Calculations on GeHfO₃ [Amm2, orthorhombic] with DFT (PBE) yield a d_max from O to its first coordination shell of 2.075 Å.
Calculations on In4Ga4S3Se5 [P3m1] with PET-OMat-S+D3(BJ) (machine-learned potential) yield a modulus of rigidity (Hill average) of 16.44 GPa, a Hill-averaged Young's modulus of 41.66 GPa, an elastic stiffness constant C11 of 76.09 GPa, an elastic stiffness constant C12 of 23.05 GPa, an elastic stiffness constant C13 of 10.84 GPa and an elastic stiffness constant C33 of 41.70 GPa.
Calculations on R8 tin with PET-OMat-S (machine-learned potential) yield a V/N of 32 Å³/atom. In the lab, Sn (I41/amd) shows a volume of 27.06 Å³/atom (298 K, diffraction).
Calculations on SnGeSi₂O₈ [C2, monoclinic] (biaxially strained by +3.6% in the (001) plane) with MACE-MPA-0 (machine-learned potential) yield a strain energy of 6.568 meV per atom and an average of the two in-plane principal stresses (tension taken as positive) of 1.698 GPa.
With DFT (PBEsol), we obtain for ScNbO4 [Pmn21] a D_calc of 4.953 g/cc, a mean NN distance of 1.956 Å, a unit-cell parameter a of 3.385 Å, a lattice constant b of 7.541 Å, a unit-cell parameter c of 5.302 Å and an avg. NN distance at the Sc site (7 neighbors) of 2.185 Å.
Calculations on ReO3-type tungsten trioxide (biaxially strained by -1.5% in the (001) plane) with GW (G0W0@PBEsol) yield a calculated band gap of 1.1 eV. Measurements on unstrained WO3 (phase not stated) find a band gap of 2.8 eV (orthorhombic).
Calculations on Mn3Ga [Pm] (-0.75% biaxial strain in the (001) plane) with DFT (PBE) yield a total magnetic moment per atom of 0.0 Bohr magnetons per atom. Experimentally, unstrained Mn3Ga (tetragonal D0_22, I4/mmm) has a saturation moment per atom of 0.25 μB (approximate value).
With PET-MAD-S 1.6 (machine-learned potential), we obtain for ZrMoSi₂ [R3̄m, rhombohedral] an elastic stiffness constant C44 of 116.8 GPa, a Poisson's ratio (Voigt–Reuss–Hill average) of 0.324, a longitudinal sound speed in the polycrystalline material of 5.981 km/s, a S-wave velocity of the polycrystalline material of 3.053 km/s and a θD^el of 393.4 K.
Calculations on ZrSi₃C₄ [P3m1, trigonal] with DFT (PBE) (remark: doubtful: it includes the strain energy of another functional's geometry) yield a formation energy from the elements of -0.1 eV/atom.
Calculations on GeSnS₃Se [P3m1, trigonal] (at the lattice parameters of TiSnS₃Se) with PBE+D3(BJ) (remark: doubtful: the gap is so narrow that the bands may be inverted) yield an electron effective mass m* of 0.38 m0.
Calculations on a 2D slab of TaRe₂S₅Se with vdW-DF-cx yield a density of states N(E) averaged over approximately EF ± 0.2 eV of 0.399 states/eV per atom.
Calculations on LaLuAl₂O₆ [I4̄2m, tetragonal] (biaxially strained by +0.75% in the (001) plane) with DFT (PBE) yield a direction-averaged hole mass mh (harmonic mean) of 1.103 m0, a strain energy of 0.977 meV per atom and an average of the two in-plane principal stresses (tension taken as positive) of 2.193 GPa.
Calculations on B1 indium nitride with DFT (r2SCAN) yield a modulus of rigidity (Hill average) of 109.8 GPa, a Hill-averaged Young's modulus of 275.7 GPa, an elastic stiffness constant C11 of 297.0 GPa, an elastic stiffness constant C12 of 133.6 GPa and an elastic stiffness constant C44 of 133.8 GPa.
With B3LYP, we obtain for SnOS [P2₁3, cubic] (+3% axial strain in the [110] direction) a calculated band gap of 1.0 eV.
Calculations on magnesium arsenide [Pn3̄m, cubic] (biaxially strained by +1.6% in the (001) plane) with PBE0 yield a calculated direct gap Eg,dir of 2.075 eV. In the lab, unstrained Mg3As2 (cubic, Ia-3) shows a band gap of 2.6 eV.
With DFT (PBE), we obtain for BaFe₂SnO₆ [P4/mmm, tetragonal] (at p = 1.5 GPa) a V/N of 12 Å³/atom.